Computed values

We ran vdW-DF2 on LiEuPSe4 (Ama2) and found that its a-axis lattice constant is 9.969 Å, its lattice constant b is 10.197 Å and its cell length c is 7.795 Å. Measurements on it find a = 10.559, b = 10.415, c = 6.492 Å (crystal structure refinement, on the paper's own axes).

When α-BiTaO4 is calculated with r²SCANh, the calculated VBM–CBM gap is 4.4 eV. As measured, BiTaO4 (P-1) has a band gap of 3.06 eV (powder, UV-vis diffuse reflectance).